Computed values

Sc3AlO6 (R3), under 9 GPa / DFT-r2SCAN / computed band gap Eg: 5.0 eV
WGe2 (I4/mmm), +2.4% (001) biaxial strain / PET-MAD-S 1.6 (machine-learned potential) / V/N: 16 Å³/atom
In8Sb2AsP3 (Pm) / PET-MAD-S 1.6 (machine-learned potential) / modulus of rigidity (Hill average): 15.71 GPa / isotropic Young's modulus in the Voigt–Reuss–Hill (VRH) scheme: 43.00 GPa / polycrystalline Poisson's ratio ν (Hill average): 0.368 / longitudinal wave velocity of the polycrystalline aggregate: 3.415 km s⁻¹ / transverse acoustic velocity vT in polycrystalline form: 1.560 km s⁻¹ / Debye temperature from elastic constants: 180.4 K
CrFeIr2 (Pmmm), +2% (001) biaxial strain / DFT-PBEsol (remark: doubtful) / electronic DOS in a window of about ±0.2 eV centered on the Fermi energy: 1.037 states/eV per atom / average band velocity magnitude at EF: 3.284 10⁵ m/s / spin polarisation of the electronic states near the Fermi level: -4.22 % / maximum local spin moment: 2.427 μ_B / magnetocrystalline anisotropy per atom (positive favours an easy axis over an easy plane): -0.360 meV/atom / MCA energy density (+ easy axis, − easy plane): -4.404 MJ/m³
Mg2MnCdSeTe3 (Pm) / rSCAN (remark: not the ground state; doubtful: it includes the strain energy of another functional's geometry) / E_f: -0.9 eV atom⁻¹
Sc2O3 (R-3c) / DFT-r2SCAN / V/N: 12 Å³/atom [observed: Sc2O3 (Ia-3): volume 11.80 Å³/atom (diffraction)]
Cs2NaBi (P6_3/mmc) / DFT-r2SCAN / modulus of rigidity (Hill average): 6.57 GPa / isotropic Young's modulus in the Voigt–Reuss–Hill (VRH) scheme: 16.34 GPa / C11: 21.38 GPa / C12: 7.48 GPa / C13: 6.20 GPa
AgBaCoH6 (F-43m) / DFT-HSE06 / computed band gap Eg: 4.2 eV